Computed values

PBE+D3(BJ) predicts that As₂Se₃ (diarsenic triselenide) (space group P2₁/c) has a length of lattice vector a of 4.059 Å, a cell length b of 9.678 Å, a length of lattice vector c of 12.81 Å, a density of 5.365 g/cm³, an average distance from each atom to its closest neighbor of 2.441 Å and a conventional unit cell angle β of 107.9 °. In experiments on As2Se3 (P21/c), a = 4.3, b = 9.94, c = 12.906 Å (X-ray diffraction, on the paper's own axes) and the density is 4.85 g/cm³ (monoclinic, single crystal, 293 K).
r²SCAN predicts that alpha-quartz silicon(IV) oxide(0001) surface (thickness t = 5.5 Å) has a calculated bandgap energy of 4.22 eV. Experimentally, bulk SiO2 (hexagonal, P3121) has a band gap of 8.9 eV (direct).
GGA-PBE gives fluorite-type nickel disilicide(110) surface (thickness t = 9.6 Å) a surface energy γ of 1.12 J m-2.
GGA-PBE gives PtCu₅(010) surface (space group C2/m) (thickness t = 11.8 Å) a WF of 4.49 eV.